- Cl12 Mn5 Na1 [C2/m]: r²SCAN+U+rVV10 average volume per atom 22.9 A^3/atom
- Ge1 Mg2 N4 Si1 [Pc]: r2SCAN meta-GGA average volume per atom 11.2 A^3/atom
- Sr2MgP2 [Cmc21]: r²SCAN+rVV10 K0 49 GPa
- calcite-type strontium carbonate [R3̄c]: r2SCAN meta-GGA total magnetic moment per atom 0.00 μ_B/atom
- (0001) rhombohedral diantimony triselenide surface [R3̄m]: r²SCAN+rVV10 valence band maximum below the vacuum level 5.42 eV; vs experimental value: Sb2Se3 (orthorhombic, Pbnm setting, Pnma): ionisation energy = 5.13 eV ((100) face, XPS valence band edge and secondary electron cut-off)
- (0 1 1) Ba2 P2 Zn1 surface [Ibam]: r²SCAN+rVV10 surface energy γ 0.69 J/m²
- 3R-YCuO₂: r2SCAN meta-GGA total magnetic moment per atom 0.00 μ_B/atom
- Ba2 Ga1 In1 O5 [Imma]: HSE06 hybrid DFT computed direct band gap 2.91 eV
- (1 1 2) O4 W1 Zr1 surface [I4₁/amd]: r2SCAN meta-GGA valence band maximum below the vacuum level 4.60 eV
- (202̄1) CaCu5-type ThNi₅ surface: r2SCAN meta-GGA surface energy γ 2.12 J/m²
- Ga2 O7 Si2 [C2/c]: derived from G0W0@HSE06 G0W0 correction to the HSE06 band gap 1.82 eV
- Ca2 Hf3 O8 [C2/m]: derived from the RPA on formation and cohesion (on r²SCAN's orbitals) RPA formation energy per O atom -5.87 eV
- In1 Te2 Y1 [R3̄m]: r²SCAN+rVV10 shear modulus 22 GPa, Young's modulus E 54 GPa
- antiperovskite Eu₃SnO: r2SCAN meta-GGA ΔEf -1.74 eV atom⁻¹
- P1 Sr1 [P6̄2m]: HSE06 hybrid DFT computed direct band gap 1.86 eV
- ordered CdTe₀.₂Se₀.₈ [I4̄]: HSE06 hybrid DFT computed direct band gap 1.45 eV; vs experimental value: CdTe0.2Se0.8 (alloy, P63mc): band gap = 1.56 eV (film, optical absorption)
- Ba3Pd7B2 [R-3m]: r2SCAN meta-GGA K0 87 GPa
- MgTe [F-43m]: r²SCAN+rVV10 K0 39 GPa
- AgCrO4 [P-1]: r²SCAN+U average volume per atom 14.1 A^3/atom
- Ga3SiCN3 [Pm]: r2SCAN meta-GGA volumetric mass density 5.48 g/cc, decomposition energy (negative if stable) 52 meV/atom, atomization energy per atom 4.99 eV atom⁻¹
- (1 1 0) N3 Sc2 Ti1 surface [I4/mmm]: r2SCAN meta-GGA surface energy γ 1.32 J/m²
- P4 Si3 [I4̄2m]: HSE06 hybrid DFT computed band gap 1.08 eV
- YMn4P2 [P42/mnm]: PBEsol+DMFT at 600 K with a fixed double counting, paramagnetic DMFT-calculated electronic gap of the paramagnet 0.0 eV, maximum instantaneous local moment along a single axis (DMFT) 2.82 μB, largest long-time local moment (z component, paramagnetic DMFT) 2.16 μB
- Bi2 S6 Sr5 Te2 [P3̄m1]: HSE06 hybrid DFT computed band gap 1.60 eV
- In2 O9 Sc4 [P3̄]: HSE06 hybrid DFT computed band gap 4.58 eV
- Bi1 O4 Sc1 [Cmmm]: the RPA on formation and cohesion (on r²SCAN's orbitals) RPA cohesive energy 4.85 eV atom⁻¹, RPA formation energy -2.14 eV atom⁻¹
- (0001) Al1 Fe3 Ho2 surface [R3̄m]: r2SCAN meta-GGA electron work function 3.13 eV
- (1 0 0) Ag1 As1 Se1 surface [Pnma]: r2SCAN meta-GGA electron work function 4.69 eV
- (1 1 1) Al1 Fe3 Mn2 surface [Cmmm]: r2SCAN meta-GGA electron work function 4.10 eV
- manganese gallium nitride [Pm3̄m]: r2SCAN meta-GGA maximum local magnetic moment 3.14 μB, magnetization 0.64 T, absolute value of the spin polarization at EF 14 %, FM stabilisation energy against the most favourable competing order -108.4 meV per magnetic atom; vs experimental value: ordered moment = 2.34 μB (cubic, for Mn, 4.2 K)
- C1 S2 Y3 [Immm]: derived from VASP (r²SCAN) and from the RPA on formation and cohesion (on r²SCAN's orbitals) absolute deviation of the functional's formation energy E_f from the RPA value 0.013 eV atom⁻¹
- Mg1 Se14 Si2 Y6 [P3]: r2SCAN meta-GGA shear modulus 26 GPa, Young's modulus E 68 GPa